Compound  Symmetry  Case  Method  Remark  Result  measured
Mg4H2O5  P-3m1  sheet, 1 layer  PBE+D3(BJ)  -  vertical distance between the top and bottom atoms 11.33 angstrom; a-axis lattice constant 3.020 angstrom  -
CoPdGeSi(110)  P4mm  film thickness 9.3 Å  GGA-PBE  -  surface energy 0.85 J/m²  -
GeSb2Se4  R3m  sheet, 1 layer  r2SCAN+rVV10  doubtful: it includes the strain energy of another functional's geometry  heat of formation -0.19 eV/atom  -
NbP  I41md  (110) surface, 3.5 Å film  GGA-PBEsol  -  mean nearest-neighbour distance 2.443 angstrom; height difference between the highest and lowest nuclei in the film 2.768 angstrom; minimum interatomic distance 2.422 angstrom  -
Zn₂AsBr  R3m  -  PET-OMAD-S+D3(BJ) (machine-learned potential)  -  lowest optical phonon frequency at Γ (imaginary shown as negative) 34.39 cm⁻¹  -
alpha-PbF₂(001)  -  film thickness 11.7 Å  RPBE  -  E_vac − E_CBM 1.96 eV  -
minium (Pb₃O₄)  -  -  GGA-PBE  doubtful: it includes the strain energy of another functional's geometry  heat of formation -0.99 eV/atom  formation enthalpy -718.4 kJ/mol (298.15 K)
ordered In₀.₅Ga₀.₅N(010)  Cm  film thickness 6.7 Å  PBE0@PBE  -  calculated lowest direct bandgap 2.536 eV  In0.5Ga0.5N (alloy, wurtzite, P63mc): band gap 1.75 eV (film, 295 K, optical absorption)
rutile SnO₂(100)  -  film thickness 11.9 Å  r2SCAN+rVV10  doubtful: it includes the strain energy of another functional's geometry  surface energy 1.74 J/m²  -
GeS  -  I incorporated on the S sublattice in a sheet, on 1 of 16 sublattice sites  DFT-LDA  -  calculated largest energy gap near the Fermi level 1.438 eV; calculated gap between the highest occupied and lowest unoccupied levels 0.000 eV  -
HfZr2TiSe8  P2/m  sheet, 2 layers  rev-vdW-DF2  -  cleaving energy 0.34 J/m²  -
ordered Cd₀.₅Zn₀.₅O  R3m  neutral O vacancy defect (next to 1 Cd and 3 Zn), 28-atom supercell, referenced to the pure elements  GGA-PBE  -  energy of formation 3.06 eV  -
InCu3O2  R-3m  neutral O interstitial, 24-atom cell  GGA-PBE  -  largest atomic shift in the host crystal 0.986 angstrom  -
C15 TaCo2  Fd-3m  -  DFT-LDA  -  average DOS within approximately ±0.4 eV of the Fermi level 1.475 states/eV per atom; electron spin polarization in an energy window around EF -5.51 %; largest local spin magnetic moment μ_spin 0.179 Bohr magnetons  -
ottemannite Sn₂S₃(010)  Pnma  film thickness 7.6 Å  GGA-PBEsol  -  surface energy 0.40 J/m²  -
K₄ZnPAs  R3m  neutral Zn vacancy defect, 28-atom supercell  r²SCAN  -  avg. 1NN radial relaxation around the defect (+ outward, − inward) -0.974 angstrom; largest atomic shift in the host crystal 1.673 angstrom  -
AlSb  -  (110) thin film, thickness: approx. 9 Å  r²SCAN  -  valence band maximum below the vacuum level 5.12 eV  -
diamond-cubic Ge  Fd3̄m  -  r²SCAN  -  calculated energy gap 0.37 eV  -
ordered Zr₀.₅Ti₀.₅O₂(100)  Pmma  film thickness 9.7 Å  HSE  -  E_vac − E_CBM 3.62 eV  -
ScZrCo₂In  Cmmm  -  MACE-MPA-0 (machine-learned potential)  -  heat of formation -0.34 eV/atom  -
NbW3Se8  Pmm2  P substituting for Se (site 1 of 4), 6.25% P  r2SCAN+rVV10  -  a-axis lattice constant 3.350 angstrom; cell length b 12.89 angstrom; cell length c 5.801 angstrom; mean dopant-site bond length (CN = 3) 2.408 angstrom; relative change in volume per atom -0.906 %  -
ScInGa2O6  P-3m1  (10-10) surface, 5.7 Å film  GGA-PBEsol  -  mean nearest-neighbour distance 1.943 angstrom; height difference between the highest and lowest nuclei in the film 4.962 angstrom; minimum interatomic distance 1.799 angstrom  -
zinc-blende SiGe  F-43m  (110) surface, 9.8 Å film, hydrogen-capped  GGA-PBE  -  E_vac − E_CBM 3.44 eV  -
BiSbFe₂O₆  R3  Sn incorporated on the Fe sublattice (6-fold site), on 1 of 8 sublattice sites  GGA-PBE  doubtful: the moment doesn't fit the electron count, so bands are partly filled on this k-mesh  total spin magnetic moment of the cell 4.492 Bohr magnetons; largest local spin magnetic moment μ_spin 3.722 Bohr magnetons  -
Co2Al5  C2/m  (100) surface, 12.6 Å film  MACE-MPA-0 (machine-learned potential)  -  surface energy 1.37 J/m²  -
PtNiAlAs(100)  Pmn2₁  film thickness 5.6 Å  GGA-PBE  -  calculated energy gap 0.00 eV  -
Fe₂As(001)  P4/nmm  film thickness 11.6 Å  r²SCAN  doubtful  work function 4.25 eV  -
ordered In₀.₅Ga₀.₅Se  P3m1  -  PET-OMat-S+D3(BJ) (machine-learned potential)  -  volume per atom 26.9 Å3/atom  -
InAl₅(010)  C2/m  film thickness 4.5 Å  GGA-PBE  -  surface energy 0.90 J/m²  -
rock salt TiC(001)  -  film thickness 12.9 Å  GGA-PBEsol  -  surface energy 1.89 J/m²  TiC (Fm-3m): mean surface energy 1.19 J/m² (polycrystal)
K2BrCl  P4/mmm  neutral Cl-on-Br antisite, 32-atom cell, from the pure elements  DFT-LDA  doubtful: it includes the strain energy of another functional's geometry  energy of formation -0.20 eV  -
orthorhombic LaTiO3  Pnma  (001) surface, 8.3 Å film  GGA-PBEsol  -  average DOS within approximately ±0.2 eV of the Fermi level 0.479 states/eV per atom  -